Simulation summary

Crystal, Symmetry, Case, Functional, Remark, Result, experiment
Sn2SiGeSe8, -, "2D sheet, +1.2% biaxial strain in its plane", DFT-HSE06, -, EA 5.63 eV, -
CaCl2-type CaBr2, -, -, DFT-PBEsol, -, volume per atom 31.9 A^3/atom, volume 32.74 Å³/atom (diffraction)
LaMg3Si2, P6/mmm, -, PET-OMAD-S (machine-learned potential), -, Voigt–Reuss–Hill shear modulus 24.99 GPa; polycrystalline Young's modulus (Hill) 65.17 GPa; C11 75.37 GPa; C12 45.32 GPa; C13 35.98 GPa; C33 119.2 GPa, -
3R-GaSe, -, -0.8% biaxial strain in the (0001) plane, SevenNet-0+D3(BJ) (machine-learned potential), -, E_strain 0.968 meV per atom; average in-plane stress (σxx + σyy)/2 (tensile > 0) -0.789 GPa, -
Sn2ScNbO6, P4/mmm, -, DFT-PBE, -, calculated energy gap 1.16 eV, -
Cu2SiO4, "I4_1/amd, tetragonal", -, MACE-MPA-0 (machine-learned potential), doubtful: it relaxed to a cell whose proportions differ from the given one's by over 8%, Voigt–Reuss–Hill shear modulus 38.44 GPa; polycrystalline Young's modulus (Hill) 100.7 GPa; C11 283.2 GPa; C12 128.1 GPa; C13 70.64 GPa; C33 51.53 GPa, -
TiNbRu2, P4/mmm, -, DFT-PBE, -, density of states N(E) averaged over approximately EF ± 0.2 eV 0.749 states/eV per atom; mean Fermi velocity ⟨vF⟩ 3.535 10⁵ m/s, -
ScGaN2, "R-3m, rhombohedral", +0.5% biaxial strain in the (0001) plane, WC, -, calculated energy gap 1.40 eV, -
trigonal Te, "P3_221, trigonal", +0.5% uniaxial strain along [1-100], r2SCAN+D4, -, "E_strain 0.020 meV per atom; uniaxial stress (+ tensile, − compressive) 0.082 GPa", -
Ru6BSi2, "P-62m, hexagonal", -, DFT-PBE, -, volume per atom 12.6 A^3/atom, -
SnSiO4, "Cmmm, orthorhombic", -, DFT (LDA), -, calculated energy gap 2.40 eV, -
MgSc2Ga2, P4/mbm, +1% biaxial strain in the (001) plane, DFT-r2SCAN, -, density of states N(E) averaged over approximately EF ± 0.2 eV 0.648 states/eV per atom, -